First-principles data

According to r²SCAN, Lu6Ni2Sn [Immm, no. 71] has an average volume per atom of 23.3 A^3/atom. As measured, it has a volume of 22.88 Å³/atom (diffraction).
According to r²SCAN, B3Ca2H13 [P1, no. 1] has an average volume per atom of 10.6 A^3/atom.
At the HSE06 level, Sr [Fm-3m, no. 225] (non-spin-polarized) shows an average volume per atom of 57.3 A^3/atom. Experiment gives Sr (Fm-3m) a volume of 56.32 Å³/atom (diffraction).
At the r2SCAN+U level, La2MnFeO6 [P-1] shows an average volume per atom of 12.2 A^3/atom.
At the r2SCAN+rVV10 level, CaCu2S2 [P-3m1] shows an average volume per atom of 16.9 A^3/atom.
According to vdW-DF-cx, Bi2ILuO4 [P4/mmm, no. 123] has an average volume per atom of 17.8 A^3/atom. Measurements on it find a volume of 17.89 Å³/atom (diffraction).
According to r²SCAN, C2MoSc [P63/mmc, no. 194] has an average volume per atom of 11.6 A^3/atom.
At the PBE level, B2Mn2Y [I4/mmm, no. 139] shows an average volume per atom of 12.1 A^3/atom.
At the HSE06 level, Cs2Cu2SnSe4 [C222] shows an average volume per atom of 29.1 A^3/atom.
According to r2SCAN+U, Cr2B2O5 [Cmmm] has an average volume per atom of 19.1 A^3/atom.
At the r2SCAN+rVV10 level, Br6HfRb2 [P63mc, no. 186] shows an average volume per atom of 32.6 A^3/atom.
According to r²SCAN, Li2(IO3)2(O2) [P1] has an average volume per atom of 15.3 A^3/atom. As measured, Li2(IO3)2(O2) (P21/c) has a volume of 14.40 Å³/atom (diffraction).
At the r2SCAN+D4 level, F4OP2S [P21/m, no. 11] shows an average volume per atom of 17.9 A^3/atom.
According to PBE, trirutile-type NiO6Ta2 has an average volume per atom of 11.6 A^3/atom. As measured, it has a volume of 11.33 Å³/atom (diffraction).
At the r2SCAN+D4 level, Br3ClO3S2 [P-1, no. 2] shows an average volume per atom of 25.9 A^3/atom.
According to PBE, InSc6Ti [P-6m2, no. 187] has an average volume per atom of 23.1 A^3/atom.
At the r²SCAN level, CsMgO4V [F-43m, no. 216] shows an average volume per atom of 21.2 A^3/atom.
At the PBE level, Ge2LiMn5 [R3m, no. 160] shows an average volume per atom of 12.2 A^3/atom.
According to r2SCAN+U, monoclinic La2MnNiO6 has an average volume per atom of 11.7 A^3/atom.
According to PBE, HfPt3 [P63/mmc, no. 194] has an average volume per atom of 16.4 A^3/atom.
According to PBE, CrGa2O6V [R3, no. 146] has an average volume per atom of 10.1 A^3/atom.
According to PBE, NiMnF6 [R-3] has an average volume per atom of 12.1 A^3/atom.
According to r²SCAN, AlHMn3 [P4mm, no. 99] has an average volume per atom of 11.1 A^3/atom.
At the PBE level, defect chalcopyrite CdGa2Se4 [I-4] shows an average volume per atom of 27.0 A^3/atom. In the lab, it shows a volume of 25.28 Å³/atom (diffraction).
At the r2SCAN+rVV10 level, Br4Cs2Hg [P21/c, no. 14] shows an average volume per atom of 39.2 A^3/atom. In the lab, it shows a volume of 40.00 Å³/atom (213 K, diffraction).
At the r2SCAN+rVV10 level, C2F2O4Pb2 [C2/m, no. 12] shows an average volume per atom of 14.4 A^3/atom.
According to r2SCAN+rVV10, Cr3Te4 [R-3m, no. 166] has an average volume per atom of 25.1 A^3/atom.
According to r²SCAN, V3SnN [R-3c] has an average volume per atom of 13.6 A^3/atom.
At the r²SCAN level, AlPd6Sc [Fm-3m, no. 225] shows an average volume per atom of 15.1 A^3/atom.
At the HSE06 level, YScS3 [Pnma] shows an average volume per atom of 21.2 A^3/atom.
According to LDA, FeScZr2 [Cmcm, no. 63] has an average volume per atom of 18.6 A^3/atom.
At the r2SCAN+U level, Y2Cr3O12 [C2] shows an average volume per atom of 16.9 A^3/atom.